Simulation summary

DFT (PBEsol) gives the (11-20) surface of HgZnSeTe (R3m) (6.5 Å film) a surface energy of 0.29 J/m².

DFT (PBE) gives the Pb₄SnSe₅ (010) surface (R-3m) (4.3 Å film) (remark: doubtful: it includes the strain energy of another functional's geometry) a surface energy of 0.17 J/m².

As measured, ZrAl3 (I4/mmm) has a volume of 17.26 Å³/atom (diffraction). MACE-MPA-0 (machine-learned potential) predicts that tetragonal zirconium trialuminide has a volume of 17.2 Å³ per atom.

Measurements on SnO2 (rutile, P42/mnm) find an ionisation energy of 8.5 eV. HSE06@PBE gives the rutile tin(IV) oxide (001) surface (P4₂/mnm) (4.8 Å film) an ionization potential of 7.62 eV.